zinc-blende ZnS (space group F-43m), +1.5% biaxial strain in the (110) plane, other dimensions held; PBEsol+D3(BJ); energy relative to the unstrained structure 5.188 meV/atom; mean in-plane normal stress in the tension-positive convention 2.629 GPa
SnSe, 2D slab, biaxial in-plane strain ε = +1.5%; GGA-PBEsol; conduction band minimum below the vacuum level 3.57 eV
alpha-KBH4 (space group F-43m); GW (G0W0@PBE); calculated band gap 9.49 eV
V10Pb3Si3 (space group P-62m); MS2; density of states within about 0.4 eV of the Fermi energy 0.725 states/eV per atom
AlHfC2 (space group R-3m), (0001) plane strained biaxially by -1%; GGA-PBE; a 3.198 Å; unit-cell edge length c 15.15 Å; density 8.517 g/cm³; mean distance to the closest neighbouring atom 2.222 Å; shortest Al–neighbor distance in the first coordination shell 2.207 Å; largest Al–ligand distance in the first coordination shell 2.207 Å
WC-type HfS (space group P-6m2); GGA-PBEsol; volume per atom 16.6 Å^3/atom
AlCuCo (space group Imma), under 12 GPa pressure; GGA-PBEsol; density of states within about 0.2 eV of the Fermi energy 0.603 states/eV per atom; spin polarization ratio near the Fermi energy -36.86 %; highest spin magnetic moment among all atomic sites 0.907 Bohr magnetons
GaTi2 (space group P63/mmc); PW91; density of states within about 0.2 eV of the Fermi energy 1.230 states/eV per atom
Ga6BSb7 (space group R3m); PET-MAD-S 1.6 (machine-learned potential); bulk modulus 53 GPa
ordered Ta0.4Nb0.6As (space group R-3m); GGA-PBEsol; density of states within about 0.2 eV of the Fermi energy 0.792 states/eV per atom
Bi6GaIn5 (space group P-4m2), (100) plane strained biaxially by -0.75%; GGA-PBEsol; mean in-plane normal stress in the tension-positive convention -0.411 GPa
WSeO6 (space group P4/mmm), on the lattice of WMoO6; GGA-PBEsol; density of states within about 0.2 eV of the Fermi energy 0.537 states/eV per atom
Ru5Nb3MoTi (space group Pm); PW91; density of states within about 0.2 eV of the Fermi energy 0.678 states/eV per atom
MnSe (space group I-4m2); TPSS; net magnetic moment μ 0.00 Bohr magnetons per atom
NbCaO2S (space group P4/mmm); LAK; volume per atom 16.6 Å^3/atom
cubic ZrB; PET-OMat-S (machine-learned potential); polycrystalline longitudinal sound velocity 6.379 km/s; polycrystalline transverse sound velocity 3.081 km/s; θ_D from the mean sound velocity 420.4 K
ScNbO4 (space group P-4m2), at 6 GPa; PBE0; calculated band gap 4.00 eV [experimental value: ScNbO4 (monoclinic wolframite-type, P2/c) at ambient pressure: band gap = 4.8 eV (powder, UV-vis diffuse reflectance)]
NbTi3C4 (space group P-43m); DFT-LDA; volume per atom 12.8 Å^3/atom
Ta2O5 (space group Pmm2); PBE0@PBE; calculated band gap 4.54 eV [experimental value: Ta2O5 (phase not stated): band gap = 3.9 eV]
Ti4CN3 (space group Pmmm), -3% biaxial strain in the (010) plane; DFT-LDA; density of states within about 0.2 eV of the Fermi energy 0.356 states/eV per atom; energy relative to the unstrained structure 40.73 meV/atom; mean in-plane normal stress in the tension-positive convention -25.32 GPa
ordered In0.5Ga0.5Te, 2D slab; PBE0@PBE; calculated minimum direct energy gap 2.655 eV
ordered In0.75Al0.25Sb (space group Pmm2), (100) plane strained biaxially by +1.5%; GGA-PBEsol; energy relative to the unstrained structure 3.071 meV/atom; mean in-plane normal stress in the tension-positive convention 1.197 GPa
AlGaInP3 (space group Cm), (100) plane strained biaxially by -1.6%; GGA-PBEsol; volume per atom 21.4 Å^3/atom
ordered AlP0.8As0.2 (space group Imm2); GFN1-xTB (tight binding) (remark: without LO-TO splitting); highest-frequency Γ mode without LO–TO splitting 410 cm-1
ordered SnS0.25Se0.25Te0.5 (space group C2/m), in the Ge4SSeTe2 lattice; GGA-PBE; calculated band gap 0.00 eV
InSc2YN4 (space group R-3m); GGA-PBEsol; CBM effective mass 0.38 mₑ
B1 BaS, (001) plane strained biaxially by +1.5%; GGA-PBE (remark: doubtful); CBM effective mass 0.46 mₑ
FeNaAs (space group P4/nmm), uniaxial strain ε = -1% along [001]; revPBE (remark: doubtful); density of states within about 0.2 eV of the Fermi energy 0.507 states/eV per atom
ordered Al1.5Ga0.5O3 (space group Cm); DFT-LDA; calculated minimum direct energy gap 4.100 eV [experimental value: Al1.5Ga0.5O3 (alloy, R-3c): band gap = 7.88 eV (film, XPS energy-loss onset)]
Mn6IrPd (space group P-6m2), +0.8% uniaxial strain along [0001]; LDA (VWN); density of states within about 0.2 eV of the Fermi energy 0.777 states/eV per atom
NbHf5C3N3 (space group P3m1), in the Ti5NbC3N3 lattice; r²SCAN; density of states within about 0.4 eV of the Fermi energy 0.206 states/eV per atom
CoPt2MnB2 (space group Cm), ε_biax = +3.6% in the (001) plane, all other strains zero; GGA-PBEsol; net magnetic moment μ 0.72 Bohr magnetons per atom